Calculated properties

Crystal  Symmetry  System  Functional  Remark  Result  observed
Au1 Co1 Ir2 Y2  C2/m  -  MACE-MPA-0 (machine-learned potential)  -  bulk modulus K 143 GPa  -
La6GeBi2  Amm2  -  SevenNet-0 (machine-learned potential)  doubtful; without LO-TO splitting  maximum zone-center phonon frequency (no LO-TO splitting) 144 cm⁻¹  -
wilkmanite (Ni3Se4)  C2/m  -  PBEsol+DMFT  -  largest paramagnetic-state d-shell local moment at long times 0.134 Bohr magnetons; instantaneous d-shell moment (maximum over sites) 1.084 Bohr magnetons; effective mass enhancement 1.301  -
MoTiSiC3  P3m1  -  LDA (VWN)  -  near-Fermi-level density of states (DOS, window half-width ≈ 0.2 eV) 0.455 states/eV per atom  -
Co1 Ge2 Pt2 Ti1  P-6m2  -  PET-OMat-S (machine-learned potential)  -  average volume per atom 14.8 Å³ per atom  -
C16H22Br6F2N2Si  P-1  -  SevenNet-l3i5+D3(BJ) (machine-learned potential)  -  frequency of the lowest Γ-point optical mode (negative values denote imaginary frequencies) 17.91 cm⁻¹  -
Co2 Mg1 Sn1  P4/mmm  -  PBEsol+SOC  -  near-Fermi-level density of states (DOS, window half-width ≈ 0.2 eV) 0.556 states/eV per atom  -
Hf3Si3N8  C2  -  AM05  -  calculated lowest direct bandgap 1.770 eV  -
tetragonal scheelite BiVO4  I4_1/a  +1.6% biaxial strain in the (001) plane  DSH  -  calculated lowest direct bandgap 4.160 eV  -
Al5 Pt2 Ta1  I4/mmm  on the lattice of TaNi2Al5  LDA (VWN)  -  near-Fermi-level density of states (DOS, window half-width ≈ 0.2 eV) 0.388 states/eV per atom  -
Al3 Ni2 Ru1  P-3m1  -  HSE06 hybrid DFT  -  calculated energy band gap 0.00 eV  -
Se4 Ta1 W1  Cmm2  -  rev-vdW-DF2  -  near-Fermi-level density of states (DOS, window half-width ≈ 0.2 eV) 0.522 states/eV per atom  -
N2 S1 Ti2  Cmc2_1  +2% uniaxial strain along [001]  r2SCAN meta-GGA  -  average volume per atom 18.2 Å³ per atom  -
Sr4SbPBr2  P21/m  -  PET-OMat-S (machine-learned potential)  -  bulk modulus K 22 GPa  -
Y6Al2O  Fm-3m  -  r2SCAN meta-GGA  -  near-Fermi-level density of states (DOS, window half-width ≈ 0.2 eV) 0.862 states/eV per atom; G_Hill 39.91 GPa; Young's modulus (Voigt–Reuss–Hill average) 99.54 GPa; single-crystal elastic constant C11 107.6 GPa; single-crystal elastic constant C12 44.49 GPa; single-crystal elastic constant C44 46.69 GPa  -
ZrAl2  P6222  on the lattice of ZrSi2  MS-B86bl  -  near-Fermi-level density of states (DOS, window half-width ≈ 0.2 eV) 1.205 states/eV per atom  -
As2 Ba2 Ca1  Cmc2_1  -  PET-OMat-S (machine-learned potential)  -  frequency of the lowest Γ-point optical mode (negative values denote imaginary frequencies) 49.52 cm⁻¹  -
Ge2 S3 Sn1  P-3m1  -  DFT-LDA  -  single-crystal elastic constant C44 72.17 GPa; polycrystalline Poisson's ratio ν (Hill average) 0.227; longitudinal wave velocity of the polycrystalline aggregate 5.263 km s⁻¹; S-wave velocity of the polycrystalline material 3.129 km s⁻¹; Debye temperature from elastic constants 377.0 K  -
O3 Sr1 Zn2  Immm  -  WC  -  calculated energy band gap 1.28 eV  -
Al1 Cu3 In2 Pt6  C2/m  -  r2SCAN meta-GGA  without LO-TO splitting  maximum zone-center phonon frequency (no LO-TO splitting) 291 cm⁻¹  -
K4 Nb1 O12 Ta3  Im-3m  -1% biaxial strain in the (111) plane  r²SCAN-L  -  calculated lowest direct bandgap 2.171 eV  -
Cd1 O7 Si2 Zr1  C2  -3% uniaxial strain along [100]  DFT-LDA  -  electron effective mass m* 0.56 m0  -
Au3 Ni1 Zr2  P4mm  -  DFT (PBEsol)  -  formation energy per atom -0.60 eV per atom  -
stannite-type Cu2HgSnS4  -  at 2 GPa  HSE06 hybrid DFT  -  calculated energy band gap 0.79 eV  Cu2HgSnS4 (I-42m) at ambient pressure: band gap = 0.9 eV (powder, diffuse reflectance)
Mg2 O4 Ti1  Imma  -0.8% biaxial strain in the (010) plane  rigid-ion Morse (force field)  -  average volume per atom 10.8 Å³ per atom  -
Cd1 Mg4 Pd3  R-3m  -  DFT (PBEsol)  -  formation energy per atom -0.55 eV per atom  -
Al6 Co3 Ir3 Ta4  Fmm2  Fmm2 order with 75% unlike pairs  PBEsol+DMFT  -  largest paramagnetic-state d-shell local moment at long times 0.563 Bohr magnetons; instantaneous d-shell moment (maximum over sites) 1.550 Bohr magnetons; effective mass enhancement 1.328  -
Co1 Fe14 Mn1  I4/mmm  -  DFT (PBEsol)  -  magnetic moment 2.10 μB per atom  -
L12 PtCo3  -  -2.4% biaxial strain in the (110) plane  r2SCAN meta-GGA  -  calculated energy band gap 0.00 eV  -
PuAl2  Cmmm  -  r2SCAN meta-GGA  -  average volume per atom 19.3 Å³ per atom  -
Nb2ZrTaW4Si4  Amm2  -  HSE06 hybrid DFT  -  Debye temperature from elastic constants 414.1 K  -
As1 F5 Fr2 O1  I4mm  -  r2SCAN meta-GGA  -  formation energy per atom -2.52 eV per atom  -